DFT results

Calculations on tetragonal Rh2NiGe in P4/mmm, #123 with PET-OMat-S (machine-learned potential) yield an atomic volume of 13 Å^3/atom.

With DFT (PBEsol), we obtain for orthorhombic Cs4Au2PBi in Amm2, #38 an effective mass of electrons of 0.47 m0.

Calculations on orthorhombic Ag2In in Immm, #71 with PBEsol+D3(BJ) yield a density of electronic states g(E) within roughly 0.2 eV on either side of the Fermi level of 0.276 states/eV per atom.

Experimentally, Sn (I41/amd) has a volume of 27.05 Å³/atom (diffraction). With DFT (PBEsol), we obtain for orthorhombic tin (Sn) in Cmcm, #63 an atomic volume of 38 Å^3/atom.

Calculations on Hg2Zn3S5 in R3m with DFT-LDA yield a lowest ω_opt(Γ) (< 0 if imaginary) of 23.42 cm-1.

Calculations on tetragonal Y4CS3 in I4/mmm, #139 with hybrid DFT (HSE06) yield an atomic volume of 20 Å^3/atom.

With hybrid DFT (HSE06), we obtain for CsNaLiF3 in I4mm a calculated VBM–CBM gap of 8.5 eV.

Measurements on unstrained Co (P63/mmc) find a saturation moment per atom of 1.74 μB. Calculations on hcp Co in P63/mmc (+2% uniaxial strain along [1-100]) with DFT-LDA yield a magnetization M of 1.6 μ_B/atom.

Calculations on Ta4GaZnC2 in P-6m2 with DFT (PBEsol) yield an elastic stiffness coefficient c33 of 303.8 GPa, an elastic stiffness coefficient c44 of 132.2 GPa, a VRH Poisson's ratio of 0.254, an aggregate compressional wave velocity VP of 5.239 km/s, a polycrystalline shear wave velocity of 3.008 km/s and a Debye temperature (elastic) of 412.5 K.

Calculations on TaAl in P63/mmc with SCAN yield an atomic volume of 17 Å^3/atom.

With DFT (r2SCAN), we obtain for Ge2Si3 in R3m a calculated Eg^dir of 1.359 eV.

As measured, unstrained CoFe (Pm-3m) has a volume of 11.66 Å³/atom (diffraction). Calculations on B2 CoFe (+1.2% biaxial strain in the (110) plane) with HISS yield an atomic volume of 12 Å^3/atom.